DFT results

Formula & Space group & Functional & Result & experimental value \\
\hline
U3O7S & Pm & HSE06 & theoretical minimum direct band gap 2.26 eV & - \\
Rb2VO2F3 & Pnma & HSE06 & theoretical minimum direct band gap 4.81 eV; theoretical Eg^SOC 4.81 eV & - \\
BeGa2S4 & I-4 & HSE06 & theoretical minimum direct band gap 3.88 eV; theoretical Eg^SOC 3.86 eV & - \\
C18H17F3N2 & P-1 & HSE06 & theoretical minimum direct band gap 3.74 eV; theoretical Eg^SOC 3.71 eV & - \\
C6H4B2O4 & Pbca & HSE06 & theoretical minimum direct band gap 4.80 eV; theoretical Eg^SOC 4.80 eV & - \\
C6H6AgNO2 & P21/c & HSE06 & theoretical minimum direct band gap 4.49 eV; theoretical Eg^SOC 4.40 eV & - \\
Au2Cs6OBr2 & C2/m & r2SCAN+rVV10 & theoretical minimum direct band gap 1.85 eV; theoretical Eg^SOC 1.80 eV & - \\
C7H4BrF2NO & P212121 & r2SCAN+rVV10 & theoretical minimum direct band gap 4.11 eV & - \\
C12H8O4 & P-1 & HSE06 & theoretical minimum direct band gap 3.23 eV; theoretical Eg^SOC 2.90 eV & - \\
UBaRbS4 & I4mm & HSE06 & theoretical minimum direct band gap 2.14 eV & - \\
Sr2Sb2O7 (strontium pyroantimonate) & Imma & GW (G0W0 from r2SCAN) & theoretical minimum direct band gap 4.36 eV; renormalisation factor Z at the valence-band maximum 0.77; renormalisation factor Z at the conduction-band minimum 0.83; theoretical Eg^SOC 4.05 eV; theoretical direct band gap with SOC 4.36 eV & band gap 4.3 eV (orthorhombic, powder, UV-vis diffuse reflectance) \\
RhFeKCl6 & P312 & HSE06 & theoretical minimum direct band gap 2.61 eV & - \\
SrCaNiF6 & P-31c & r2SCAN+U & theoretical minimum direct band gap 5.53 eV & - \\
C12H22Cl2MgN10O6 & P-1 & HSE06 & theoretical minimum direct band gap 4.04 eV; theoretical Eg^SOC 3.95 eV & - \\
AcCeK2O4 & P2/m & HSE06 & theoretical minimum direct band gap 2.78 eV & - \\
K2Au(HF2)F4 & P-1 & HSE06 & theoretical minimum direct band gap 4.77 eV; theoretical Eg^SOC 4.64 eV; theoretical direct band gap with SOC 4.68 eV & - \\
Sr8BaAs6 & R-3 & HSE06 & theoretical minimum direct band gap 1.54 eV; theoretical Eg^SOC 1.32 eV & - \\
NbTlNa2S4 & Fmm2 & HSE06 & theoretical minimum direct band gap 2.76 eV; theoretical Eg^SOC 2.67 eV; theoretical direct band gap with SOC 2.71 eV & - \\
PbFe2Se4O12 & P1 & HSE06 & theoretical minimum direct band gap 3.25 eV; theoretical Eg^SOC 3.21 eV & - \\
PbCa3Po4 & Pmmm & HSE06 & theoretical minimum direct band gap 1.68 eV; theoretical Eg^SOC 0.82 eV; theoretical direct band gap with SOC 1.17 eV & - \\
K2InTiCl6 & P-1 & HSE06 & theoretical minimum direct band gap 2.70 eV & - \\
IrAgF6 & C2/m & HSE06 & theoretical minimum direct band gap 1.51 eV & - \\
K2TlGaBr4 & P2/m & r2SCAN+rVV10 & theoretical minimum direct band gap 3.37 eV; theoretical Eg^SOC 3.27 eV & - \\
C13H13N3O2 & P21 & HSE06 & theoretical minimum direct band gap 2.81 eV; theoretical Eg^SOC 2.81 eV & - \\
Nb2Mn4O9 & P-3c1 & HSE06 & theoretical minimum direct band gap 3.52 eV & - \\
VTl3Cs3Br8 & R-3m & HSE06 & theoretical minimum direct band gap 3.38 eV; theoretical Eg^SOC 3.01 eV & - \\
C10H11N3O3 & Cc & HSE06 & theoretical minimum direct band gap 3.22 eV; theoretical Eg^SOC 3.22 eV & - \\
Fe4LuRaO7 & P1 & HSE06 & theoretical minimum direct band gap 2.18 eV; theoretical Eg^SOC 2.11 eV & - \\
SnLa2F8 & C2/m & HSE06 & theoretical minimum direct band gap 5.81 eV; theoretical Eg^SOC 5.55 eV; theoretical direct band gap with SOC 5.73 eV & - \\
IrAlSr4O8 & P21/c & HSE06 & theoretical minimum direct band gap 0.98 eV & - \\
BaNaB9O15 & R3c & HSE06 & theoretical minimum direct band gap 7.31 eV; theoretical Eg^SOC 7.31 eV & - \\
RbBrCl3 & P1 & HSE06 & theoretical minimum direct band gap 3.60 eV; theoretical Eg^SOC 3.48 eV & - \\